Simulation summary

Formula  Symmetry  System  Method  Remark  Result  expt.
BiTiO3  R3m  at 2.5 GPa  DFT-PBEsol  -  density of states within about 0.2 eV of the Fermi level 0.553 states/eV per atom  -
HfSi4C5  P3m1  -  DFT-PBEsol  -  hole mass (harmonic mean over directions) 0.710 m_e  -
ordered MoS1.5Se0.5  P3m1  +1% uniaxial deformation along [1-100]  DFT-PBE  -  calculated smallest direct gap 1.268 eV  -
YTaO4  P21  +2.4% biaxial strain in the (001) plane, other dimensions held  DFT-PBE  doubtful  hole mass (harmonic mean over directions) 2.012 m_e  -
HfTaSe4  C2/m  -2% biaxial strain parallel to (001)  PBE+D3(BJ)  -  lattice constant a 13.38 Å; lattice constant b 3.488 Å; lattice constant c 6.224 Å; density 8.586 g/cm³; mean distance to the nearest neighbour 2.606 Å; shortest distance from Hf to its first shell of neighbours 2.636 Å  -
SiC  Amm2  +1% biaxial strain in the (001) plane  DFT-PBEsol  -  lattice constant a 3.118 Å; lattice constant b 6.349 Å; lattice constant c 8.911 Å; density 3.019 g/cm³; mean distance to the nearest neighbour 1.798 Å; shortest distance from C to its first shell of neighbours 1.647 Å  unstrained SiC (phase not stated): density 3.16 g/cm³ (ceramic, 293 K, sintered)
Ba6ZrSnO2  P4/mmm  +3% uniaxial strain along [001]  DFT-PBEsol  -  calculated band gap 0.00 eV  -
ZnPtF6  R-3  +1% uniaxial deformation along [11-20]  vdW-DF-cx  doubtful  mean electron effective mass 2.92 m_e  -
delta-titanium nitride  -  -  revPBE  -  volume 9.7 Å³/atom  volume 9.49 Å³/atom (diffraction)
1T-tin diselenide  P-3m1  -  DFT-HSE06  -  calculated band gap 0.83 eV  band gap 1.0 eV (1T layered hexagonal (trigonal), optical absorption)
TaMo  Cmmm  -  PET-OMAD-S (machine-learned potential)  -  shear modulus (Hill average) 61.20 GPa; Young's modulus (Hill average) 167.9 GPa; Poisson's ratio (Hill average) 0.372; longitudinal speed of sound in a polycrystal 4.621 km/s; transverse speed of sound in a polycrystal 2.087 km/s; elastic Debye temperature 276.0 K  -
sc arsenic  -  -  MACE-MPA-0 (machine-learned potential)  -  shear modulus (Hill average) 43.53 GPa; Young's modulus (Hill average) 111.3 GPa; elastic constant C11 217.2 GPa; elastic constant C12 17.37 GPa; elastic constant C44 23.03 GPa; Poisson's ratio (Hill average) 0.279  As (R-3m): Young's modulus 75.8 GPa
Ca3SSe2  P-6m2  P-6m2 ordered phase, 25% dissimilar pairs  PET-MAD-S 1.6+D3(BJ) (machine-learned potential)  -  volume 24.9 Å³/atom  -
ZrS2  -  sheet, +2.4% uniaxial strain in its plane, at right angles to a shortest lattice vector  GFN1-xTB (tight binding)  without LO-TO splitting  highest zone-center phonon frequency 277 cm-1  -
Ag2CuGe  P3m1  at 5 GPa  PW91  doubtful: the k-mesh, or the interpolation on it, may be too coarse  density of states within about 0.2 eV of the Fermi level 0.326 states/eV per atom; mean Fermi velocity 9.091 10⁵ m/s  -
beta-Ti3Au  Pm-3n  +1.6% biaxial strain parallel to (001)  vdW-DF-C09  -  lowest optical phonon at the zone centre (negative if imaginary) 101.2 cm⁻¹  -